Computed values

DFT-HSE06 run on nickel digermanide (NiGe₂) (Fm-3m, #225) finished: incompressibility = 121 GPa
SG4 run on beta-HgS (F-43m) finished: incompressibility = 59 GPa [experimental value: HgS (cinnabar, P3121): bulk modulus 19.4 GPa (diamond-anvil powder XRD)]
EAM (force field) run on Pt₂Al (I4/mmm, #139) (remark: doubtful: it relaxed to a cell whose proportions differ from the given one's by over 8%) finished: incompressibility = 197 GPa
PET-OMAD-S (machine-learned potential) run on HfTiZnN (P2/m, #10), m/n superlattice, m = 1, n = 1 finished: incompressibility = 140 GPa
DFT-r2SCAN run on InBiTeSe (P3m1, #156), m/n superlattice, m = 3, n = 3 finished: incompressibility = 33 GPa
DFT-PBEsol run on BaSrCaMg (P4mm, #99), m/n superlattice, m = 1, n = 1 finished: incompressibility = 16 GPa
DFT (LDA) run on MoWFe2Pt4 (P4/mmm), 1 + 1 superlattice finished: incompressibility = 283 GPa
PET-OMAD-S (machine-learned potential) run on Sc₂Zr₃Ti₃P₄ (Pmm2, #25), m/n superlattice, m = 1, n = 1 finished: incompressibility = 129 GPa
MACE-MPA-0 (machine-learned potential) run on molybdenum hemicarbide (Mo₂C) (P-3m1, #164) finished: incompressibility = 275 GPa [experimental value: Mo2C (Pbcn): bulk modulus 307 GPa (by high-pressure x-ray diffraction)]
SevenNet-0 (machine-learned potential) run on Ga₂Se₂S (I4₁md, #109) finished: incompressibility = 23 GPa
WC run on Sr₂MgZnP₂F₂ (P-4m2, #115), m/n superlattice, m = 1, n = 1 finished: incompressibility = 60 GPa
DFT-HSE06 run on SrCaGe₂N₂ (P4mm, #99), m/n superlattice, m = 1, n = 1 finished: incompressibility = 78 GPa
MACE-MPA-0 (machine-learned potential) run on Ba2CaIn2Sb4 (C2/m) finished: incompressibility = 28 GPa
DFT-r2SCAN run on PtIn2 (Fm-3m) finished: incompressibility = 107 GPa
PET-OMat-S (machine-learned potential) run on FeNi4Pt (Amm2) finished: incompressibility = 183 GPa
PET-MAD-S 1.6 (machine-learned potential) run on HfZr₂Pt₃ (Immm, #71) finished: incompressibility = 167 GPa
DFT-PBEsol run on KRbGd2Se2S2 (P2/m), 1 + 1 superlattice finished: incompressibility = 41 GPa
DFT-PBEsol run on Lu6Al2CO (P4/mmm), 1 + 1 superlattice finished: incompressibility = 96 GPa
MACE-MPA-0 (machine-learned potential) run on SrCoPdGa (Pmm2, #25), m/n superlattice, m = 1, n = 1 finished: incompressibility = 41 GPa
PET-OMat-S (machine-learned potential) run on Ba₂Sr₂Hg₃Ga (Pmm2, #25), m/n superlattice, m = 1, n = 1 finished: incompressibility = 22 GPa
rigid-ion Morse (force field) run on ZrSnGe₂O₈ (Cmmm, #65), m/n superlattice, m = 1, n = 1 finished: incompressibility = 260 GPa
SevenNet-l3i5 (machine-learned potential) run on YbPdSb (F-43m) finished: incompressibility = 64 GPa
PET-OMat-S (machine-learned potential) run on MnFeAl₄ (P4/mmm, #123) finished: incompressibility = 139 GPa
PET-OMAD-S (machine-learned potential) run on Ba3STe2 (P-3m1) finished: incompressibility = 34 GPa